First-principles data

Ir3Co7 [P3m1], Ni_Co (site 6 of 7), x_Ni = 14.3% by PBEsol (remark: doubtful) -> density of states N(E) averaged over approximately EF ± 0.4 eV 1.150 states/eV per atom, electron spin polarization in an energy window around EF -24.47 %, net spin magnetisation per cell 10.5 Bohr magnetons
MnCo(11-20) [P-6m2], 3.7-Å-thick slab by WC (remark: doubtful) -> WF 4.23 eV
KO3Br(11-20) [R3m], 5.9-Å-thick slab by PBEsol -> theoretical band gap 4.52 eV
NbW2Mo [Cmm2] by PBE -> density of states N(E) averaged over approximately EF ± 0.2 eV 0.418 states/eV per atom, ⟨vF⟩ 7.277 10⁵ m/s
In3Ag [I4/mmm] by SevenNet-0 (machine-learned potential) -> ΔEf 0.04 eV/atom
Na3HF2(100) [C2/m], 15.1-Å-thick slab by PBE -> surface energy σ 0.52 J/m2
parascandolaite (potassium trifluoromagnesate), V_K×, 40-atom supercell, elemental reference states by r2SCAN -> E_f 7.34 eV
HfZr2TiS6O2 [C2] by WC -> electron effective mass 0.38 m0
GaAl5As6 [Pmm2] by PBEsol (remark: doubtful: it includes the strain energy of another functional's geometry) -> ΔEf -0.39 eV/atom
PdCo3Si8 [Cmmm], neutral N interstitial, 24-atom cell by LDA -> maximum displacement of a host atom from its unrelaxed position 0.512 Å
orthorhombic Sb2Se3 [Pnma], sheet, 2 layers by rev-vdW-DF2 -> mean distance to the closest neighbouring atom 2.687 Å, height difference Δz between the highest and lowest atoms 11.35 Å, average layer-to-layer distance 6.057 Å
orthorhombic MgGeN2 [Pna21], (100) surface, 8.2 Å film by PBEsol -> theoretical band gap 1.38 eV [experimental value: MgGeN2 (Pna21): band gap = 4.28 eV (film, optical transmittance)]
wurtzite aluminium antimonide, Ge_Al, x_Ge = 5.56% by PBE (remark: doubtful) -> net spin magnetisation per cell 0.178 Bohr magnetons, maximum atom-resolved spin moment 0.017 Bohr magnetons
TaVC2(110) [P4/mmm], 8.7-Å-thick slab by PET-OMAD-S (machine-learned potential) -> surface energy σ 1.42 J/m2
Li2HfVO4 [P4/mmm], Ag_Li, x_Ag = 25% by PBE+U -> density of states N(E) averaged over approximately EF ± 0.4 eV 0.110 states/eV per atom, electron spin polarization in an energy window around EF 49.96 %, net spin magnetisation per cell 5.458 Bohr magnetons, maximum atom-resolved spin moment 2.399 Bohr magnetons
MgTe (magnesium telluride), slab model of the (10-10) surface, ~12 Å thick by HSE06@PBE -> theoretical lowest direct band-gap energy E_dir 3.187 eV
Pb2SSe(11-20) [R-3m], 8.5-Å-thick slab by HSE06 -> theoretical band gap 1.78 eV [experimental value: bulk PbS0.5Se0.5 (alloy, Fm-3m): band gap = 0.33 eV (300 K)]
NaSc2AgO4(010) [C2/m], 8.0-Å-thick slab by LDA -> electron affinity (EA) 2.56 eV
Al (aluminium), (111) surface, 4.7-Å-thick slab by LDA -> surface energy σ 0.97 J/m2 [experimental value: Al (Fm-3m): mean surface energy = 1.14 J/m² (at 23-32% of melting temperature, possibly oxidized surface, void annealing)]
Fe2Ni3Zn [P4/mmm], Pt_Ni (site 2 of 4), x_Pt = 8.33% by PBEsol -> density of states N(E) averaged over approximately EF ± 0.4 eV 0.701 states/eV per atom, electron spin polarization in an energy window around EF -32.53 %, net spin magnetisation per cell 26.06 Bohr magnetons, maximum atom-resolved spin moment 2.634 Bohr magnetons
Co3Sn2S2 [R-3m], V_Co×, 28-atom supercell, elemental reference states by PBE -> E_f 0.52 eV
YScAlN3 [P1], Ti_Sc (site 2 of 2), substitution level 1/4 by LDA -> theoretical widest DOS gap near the Fermi level EF 0.225 eV, theoretical HOMO-LUMO energy gap ΔEHL 0.000 eV
MgHgCd2Te4 [I-4] by MACE-MPA-0 (machine-learned potential) -> Voigt–Reuss–Hill shear modulus 12.66 GPa, VRH-averaged elastic modulus E 33.79 GPa, highest phonon frequency at q = 0 for the cell used in the calculation 220.4 cm-1, energy relative to the composition-weighted average of MgCdTe2 and HgCdTe2 in their I-42d forms 4.096 meV/atom, polycrystalline Poisson's ratio ν (Hill average) 0.335, polycrystalline longitudinal elastic wave velocity vl 3.050 km s⁻¹
Mo2Se3Te [P3m1], Sb_Se (site 3 of 3), 1-in-12 doping, with -1.5% equibiaxial strain parallel to (0001) by LDA (remark: doubtful: it includes the strain energy of another functional's geometry) -> ΔE_sub 1.89 eV